Computed values

- tetragonal CoNiSc<sub>3</sub>Zn (space group No. 139): r2SCAN meta-GGA theoretical band gap E<sub>g</sub> 0.00 eV
- chalcopyrite cadmium silicon arsenide, sheared by +1.5% between the [110] and [001] axes: HSE06 hybrid DFT theoretical band gap E<sub>g</sub> 1.41 eV [experimental value: unstrained CdSiAs2 (I-42d): band gap 1.6 eV]
- PbSb2O6-type calcium metaantimonate: HSE06@PBE theoretical band gap E<sub>g</sub> 4.59 eV [experimental value: band gap 3.6 eV (layered structure)]
- tetragonal AgRhW<sub>2</sub> (space group No. 139): HSE06 hybrid DFT theoretical band gap E<sub>g</sub> 0.00 eV